How well do first-principles methods describe ScCl3·6H2O (P21/c)?

Volume. Calculations give 10.98 Å³/atom with r²SCAN+rVV10. In the lab it is 11.47 Å³/atom (173 K, diffraction).